DFT-LDA gives the (11-20) surface of Ti2Cr2CN3 (space group R-3m) (5.9 Å film) a calculated E_gap of 0.00 eV.
HSE06 hybrid DFT gives PdAuIn (space group R-3m) a calculated E_gap of 0.00 eV.
HSE06@PBE gives an ultrathin sheet of AlSe (space group #186) (1 layer thick) a calculated E_gap of 2.71 eV.
PBEsol+DMFT predicts that a sheet of Hf3V2S10 (space group C2/m) (2 layers) has a calculated E_gap of 0.00 eV.
HSE06 hybrid DFT gives the (11-20) surface of SrPdSb (space group P-6m2) (6.8 Å film) a calculated E_gap of 0.00 eV.
HSE06 hybrid DFT predicts that Ga3AlBAs5(010) surface (space group #8) (3.9 Å thick film) has a calculated E_gap of 2.26 eV.
HSE06 hybrid DFT gives Y3ScC2Se2 (space group P3m1) a calculated E_gap of 0.41 eV.
r2SCAN+D3(BJ) gives ordered In0.5Ga0.5SbSeTe2 (space group #6) (remark: doubtful: the gap is so narrow that the bands may be crossed or inverted) a calculated E_gap of 0.11 eV.
HSE06 hybrid DFT predicts that ordered Hg0.4Zn0.6Se0.8Te0.2(010) surface (space group #44) (6.3 Å thick film) has a calculated E_gap of 1.34 eV.
HSE06 hybrid DFT gives the (110) surface of CaYPt2 (space group P4/mmm) (7.3 Å film) a calculated E_gap of 0.00 eV.
rev-vdW-DF2 predicts that an ultrathin sheet of Hf3TaSe8 (space group #10) (1 layer thick) has a calculated E_gap of 0.00 eV.
HISS predicts that a (010)-cut slab of CuInS2 (~8 Å thick, indexed on the ordered crystal's axes) has a calculated E_gap of 2.24 eV.
HSE06 hybrid DFT predicts that Pd13Si2 (space group P-1) has a calculated E_gap of 0.00 eV.
HISS predicts that Pt4Zn3Ga(100) surface (space group #139) (10.0 Å thick film) has a calculated E_gap of 0.00 eV.
HSE06 hybrid DFT predicts that Pd5Au(100) surface (space group #65) (7.8 Å thick film) has a calculated E_gap of 0.00 eV.
HSE06 hybrid DFT predicts that IrP2 (space group #14) has a calculated E_gap of 1.24 eV. Experiment gives IrP2 (P21/c) an optical gap of 1.0 eV (arsenopyrite, powder, 295 K, approximate, diffuse reflectance).
BLYP predicts that TiPd2Au4(100) surface (space group #12) (9.0 Å thick film) has a calculated E_gap of 0.00 eV.
rVV10 gives an ultrathin sheet of BSe (space group #164) (3-layer stack) a calculated E_gap of 2.09 eV.
HSE06 hybrid DFT gives Fe3Ni2(100) surface (space group #53) (6.0 Å thick film) a calculated E_gap of 0.00 eV.
HSEsol+SOC predicts that La2Os4GaCu3C2 (space group I4mm) has a calculated E_gap of 0.00 eV.
HSE06 hybrid DFT predicts that Fe4CoPt3(100) surface (space group #139) (3.8 Å thick film) has a calculated E_gap of 0.00 eV.
HSE06@PBE predicts that CaZnSO (space group Pmm2) has a calculated E_gap of 2.95 eV. When CaZnSO (P63mc) is measured, the band gap is 4.27 eV (powder, diffuse reflectance).
HSE06 hybrid DFT gives BaSrCdAs2 (space group #36) a calculated E_gap of 1.20 eV.
DFT-LDA predicts that CrNi2 (space group #139) has a calculated E_gap of 0.00 eV.
GGA-PBEsol gives NiAlS2(110) surface (space group #122) (7.3 Å thick film) a calculated E_gap of 0.16 eV.
GAM predicts that Hf4NbN5(001) surface (space group #87) (9.0 Å thick film) has a calculated E_gap of 0.00 eV.
HISS gives MnCu3Al4(110) surface (space group #123) (8.2 Å thick film) a calculated E_gap of 0.00 eV.
r2SCAN meta-GGA gives ZrTiMoPd(110) surface (space group #216) (9.1 Å thick film) a calculated E_gap of 0.00 eV.
GGA-PBEsol predicts that ordered In0.75Ga0.25Sb (space group #221) has a calculated E_gap of 0.00 eV.
HSE06 hybrid DFT gives ordered Mg0.2Cd0.8S0.4Te0.6 (space group #160) a calculated E_gap of 0.97 eV.
HSE06 hybrid DFT predicts that CdHg2SSe2 (space group Cmc21) has a calculated E_gap of 0.59 eV.
HSE06 hybrid DFT gives ordered In0.2Ga0.8P0.2As0.8 (space group #44) a calculated E_gap of 1.29 eV.